1. hexagonal NiPdCu2In2 [P-6m2, no. 187]: PBE mean atomic volume 15.8 Å3/atom
2. trigonal Ta2Zr3MoC6 [P3m1, no. 156]: r2SCAN mean atomic volume 11.9 Å3/atom
3. orthorhombic TiSi2 [Immm, no. 71]: r2SCAN+D3(BJ) mean atomic volume 13.6 Å3/atom [experiment: TiSi2 (Fddd): volume = 14.14 Å³/atom (diffraction)]
4. NbW2 [P-3m1]: MACE-MPA-0 (machine-learned potential) mean atomic volume 17.1 Å3/atom
5. pyrochlore Lu2Ti2O7 [Fd-3m], at 8 GPa: PBEsol mean atomic volume 10.9 Å3/atom
6. trigonal Ta2TiC3 [P-3m1, no. 164], uniaxially strained by -1.2% along [0001]: PBE mean atomic volume 10.8 Å3/atom
7. InAl4P3As2 [R3m]: PET-OMat-S (machine-learned potential) mean atomic volume 23.0 Å3/atom
8. HgZnSSe [R3m]: Stillinger-Weber (force field) mean atomic volume 23.8 Å3/atom
9. Si3C2 [Cm], -1.6% uniaxial strain along [010]: PBE mean atomic volume 11.9 Å3/atom
10. tetragonal LaYGa2O6 [P4/mmm, no. 123]: PBE mean atomic volume 11.7 Å3/atom
11. cubic CeB6 [Pm-3m, no. 221]: PET-OMat-S (machine-learned potential) mean atomic volume 10.0 Å3/atom [experiment: volume = 10.11 Å³/atom (100 K, diffraction)]
12. SiGe [R-3m], +0.75% biaxial strain in the (0001) plane: optB88-vdW mean atomic volume 22.4 Å3/atom
13. Ca3GeS [Imma]: r2SCAN mean atomic volume 28.4 Å3/atom
14. monoclinic GeSi2O6 [C2, no. 5], uniaxially strained by +1.6% along [001]: LDA mean atomic volume 12.2 Å3/atom
15. rhombohedral ZnSnN2 [R3m, no. 160]: LDA mean atomic volume 13.1 Å3/atom
16. WMoGeSi3 [Cm]: PBEsol mean atomic volume 13.7 Å3/atom
17. cubic Ba2LaNbO6 [Fm-3m, no. 225]: MACE-MPA-0 (machine-learned potential) mean atomic volume 16.9 Å3/atom [experiment: Ba2LaNbO6 (C2/m): volume = 16.10 Å³/atom (diffraction)]
18. TiWGe [P-62m], +1% biaxial strain in the (11-20) plane: PBEsol mean atomic volume 15.6 Å3/atom
19. tetragonal SrFe2PbO6 [P4/mmm, no. 123]: LDA mean atomic volume 10.7 Å3/atom
20. monoclinic Y6InGaN8 [C2/m, no. 12], uniaxially strained by -0.8% along [010]: LDA mean atomic volume 13.1 Å3/atom
21. orthorhombic Mg3Zn2S5 [Immm, no. 71]: PBE+D3(BJ) mean atomic volume 16.8 Å3/atom
22. CsCl-type CsBr [Pm-3m, no. 221]: r2SCAN mean atomic volume 40.5 Å3/atom
23. Ba2HfTiO6 [P4/mmm], at 8 GPa: vdW-DF mean atomic volume 13.7 Å3/atom
24. NaY2CuS4 [Cmcm], +1.5% uniaxial strain along [001]: MACE-MPA-0+D3(BJ) (machine-learned potential) mean atomic volume 21.0 Å3/atom
25. MnAl2O4 spinel: r2SCAN (remark: not the ground state) mean atomic volume 9.8 Å3/atom
26. rhombohedral InBSb2 [R3m, no. 160]: PET-OMat-S (machine-learned potential) mean atomic volume 26.0 Å3/atom
27. orthorhombic NaGe2N3 [Cmc2_1, no. 36], uniaxially strained by -0.75% along [010]: PBE mean atomic volume 12.6 Å3/atom
28. rhombohedral SnGe [R-3m, no. 166]: LDA mean atomic volume 28.2 Å3/atom
29. cubic Cs2NaAlCl6 [Fm-3m, no. 225]: optB88-vdW mean atomic volume 27.0 Å3/atom
30. LiCuCl2 [R3m], at 1.5 GPa: PET-MAD-S 1.6 (machine-learned potential) mean atomic volume 19.0 Å3/atom
31. trigonal InGaAlSb3 [P3m1, no. 156]: LAK mean atomic volume 32.9 Å3/atom
32. monoclinic VPtTe4 [P2/m, no. 10], -2% biaxial strain parallel to (001): PBE+D3(BJ) mean atomic volume 24.3 Å3/atom